AgCu4PtSn2 (Pmm2, #25) was studied in r²SCAN, where its average volume per atom equals 15.2 Å3/atom.
Within HSE12, NiAgAs (F-43m, #216) is found to have an average volume per atom of 16.0 Å3/atom.
SrCdTi2N4 (P4mm, #99) was studied in PBEsol, where its average volume per atom equals 13.5 Å3/atom.
molybdenum monoboride (I41/amd, #141) (under uniaxial strain of +3% in the [001] direction) was studied in vdW-DF2, where its average volume per atom equals 11.1 Å3/atom. As measured, unstrained MoB (I41/amd) has a volume of 10.23 Å³/atom (diffraction).
Within PBEsol, CaO6Br2 (C2/c, #15) is found to have an average volume per atom of 14.9 Å3/atom.
Fe3Co2Ni7 (C2, #5) ((001) biaxial strain, ε = +1%) was studied in MEAM (force field), where its average volume per atom equals 11.4 Å3/atom.
rhenium triboride (R-3m, #166) was studied in PBEsol, where its average volume per atom equals 9.0 Å3/atom.
In7P5As2 (I-4m2, #119) ((100) biaxial strain, ε = +4.5%) was studied in PET-OMAD-S (machine-learned potential), where its average volume per atom equals 27.8 Å3/atom.
NbVO4 (Pmn21, #31) was studied in HSE06, where its average volume per atom equals 12.3 Å3/atom.
Fe3Sn2 (R-3m, #166) (at 3 gigapascals) was studied in PBEsol, where its average volume per atom equals 15.1 Å3/atom.
Within r²SCAN, BiNiO3 (Pm-3m) is found to have an average volume per atom of 10.8 Å3/atom.
Sc5Ga3N8 (C222) was studied in r²SCAN, where its average volume per atom equals 10.8 Å3/atom.
ordered Y3RhAl2.5In0.5Ge2 (Amm2, #38) was studied in SevenNet-l3i5 (machine-learned potential), where its average volume per atom equals 20.1 Å3/atom.
ScAl2Ga6 (P6/mmm, #191) was studied in LDA, where its average volume per atom equals 16.8 Å3/atom.
ordered Cd0.5Hg0.5Se (P4/mmm, #123) was studied in PBEsol, where its average volume per atom equals 22.7 Å3/atom.
Within PET-OMat-S (machine-learned potential), SrNiGe2 (Cmcm, #63) ((010) biaxial strain, ε = +1.2%) is found to have an average volume per atom of 20.5 Å3/atom.
CsK2Ag3C6 (C2/m, #12) was studied in HSE06, where its average volume per atom equals 27.2 Å3/atom.
Pb6CdSe7 (I4/mmm) was studied in PBEsol, where its average volume per atom equals 27.6 Å3/atom.
CrNi2Al (Pm-3m, #221) was studied in MACE-MPA-0 (machine-learned potential) (remark: not the ground state), where its average volume per atom equals 12.2 Å3/atom.
Within optB88-vdW, infinite-layer SrCuO2 (P4/mmm, #123) is found to have an average volume per atom of 13.4 Å3/atom.
InAl2C (P63/mmc) (at 2 GPa) was studied in optB88-vdW, where its average volume per atom equals 15.1 Å3/atom.
Pt2Si3 (P-4c2, #116) was studied in PBEsol, where its average volume per atom equals 15.3 Å3/atom.
UN2O4Br4 (P-1) was studied in PET-OMat-S+D3(BJ) (machine-learned potential), where its average volume per atom equals 22.9 Å3/atom.
Within PBEsol, Mg3WO6 (R3) is found to have an average volume per atom of 10.5 Å3/atom.
Within MACE-MPA-0 (machine-learned potential), Y2PdGe (P21/m) is found to have an average volume per atom of 23.0 Å3/atom.
HfZrS2 (Pmma) was studied in vdW-DF3-opt2, where its average volume per atom equals 17.1 Å3/atom.
CaMgMo2N6 (P1, #1) ((010) biaxial strain, ε = -1%) was studied in PBEsol (remark: doubtful: it relaxed to a cell whose proportions differ from the given one's by over 8%), where its average volume per atom equals 13.7 Å3/atom.
ZnInPSe (R3m, #160) was studied in BLYP, where its average volume per atom equals 27.0 Å3/atom.
Within rev-vdW-DF2, ZrTiSSe3 (Pm) (+1% uniaxial strain along [001]) is found to have an average volume per atom of 22.8 Å3/atom.
Cd7Se6Te (R3m, #160) was studied in r²SCAN, where its average volume per atom equals 29.8 Å3/atom.
Within r²SCAN, AuIn3As2Se2 (P-4m2, #115) is found to have an average volume per atom of 28.1 Å3/atom.
Hf4C2GeZn (P-6m2, #187) was studied in PET-MAD-S 1.6 (machine-learned potential), where its average volume per atom equals 15.9 Å3/atom.